DFT results

Compound	Space group	Theory	Remark	Computed band gap Eg [eV]	measured
Pb₂SiO₅	C2/c	hybrid DFT (HSE06)	-	2.90	-
SnS₂	R3̄m	G0W0 with spin-orbit coupling	-	2.24	SnS2 (CdI2 type, P-3m1): band gap = 2.22 eV (single crystal, 300 K, indirect, allowed transitions, optical absorption)
(NO₂)SbF₆	Cmmm	hybrid DFT (HSE06)	-	6.04	-
Dy₂O₃	R3̄c	hybrid DFT (HSE06)	4f levels left out	5.81	Dy2O3 (Ia-3): band gap = 4.9 eV (optical edge)